Simulation summary

When NaCrGeS4 (space group Pm) is calculated with DFT-r2SCAN, the D_calc is 3.18 g cm⁻³, the energy above the lowest-energy combination of other phases is 31 meV/atom and the cohesive energy per atom is 3.76 eV atom⁻¹.
When K2MgMo2O8·2H2O (space group P-1) is calculated with r2SCAN+rVV10, the ΔHf is -2.01 eV atom⁻¹.
We ran DFT-r2SCAN on ZnInPO4 (space group Pna21) and found that its optical dielectric constant is 3.83.
When CaIn2P2 (space group P63/mmc) is calculated with DFT-r2SCAN, the net spin moment is 0.00 μB per atom.
We ran linear response in PBEsol on WOsBe (space group Ima2) and found that its electron-phonon mass enhancement parameter λ is 0.53.
When ScHfCuZn (space group F-43m) is calculated with DFT-PBEsol, the D_calc is 8.58 g cm⁻³ and the density of states at the Fermi level is 1.16 per eV per atom.
When Pd7Be (space group R3) is calculated with DFT-r2SCAN, the ΔHf is -0.09 eV atom⁻¹.
When RbGaSb2 (space group P21/m) is calculated with r2SCAN+rVV10, the D_calc is 4.78 g cm⁻³ and the cohesive energy per atom is 2.70 eV atom⁻¹.
We ran r2SCAN+rVV10 on CaBeGe (space group P4/nmm) and found that its net spin moment is 0.00 μB per atom.
In the lab, H2O (ice, P63/mmc) shows an optical gap of 7.4 eV (ultraviolet absorption edge). When H2O (space group Cmc21) is calculated with r2SCAN+rVV10, the theoretical Eg (direct) is 6.24 eV.
Experimentally, Sc3FeC4 (Immm) has a volume of 11.16 Å³/atom (293 K, diffraction). We ran DFT-r2SCAN on Sc3FeC4 (space group Immm) and found that its volume per atom is 11.2 Å^3/atom.
When CsGa2F7 (space group P4/mmm) is calculated with DFT-r2SCAN, the optical dielectric constant is 2.20, the min ω_opt(Γ) is 64 cm^-1 and the maximum zone-center phonon frequency with LO-TO splitting is 681 cm^-1.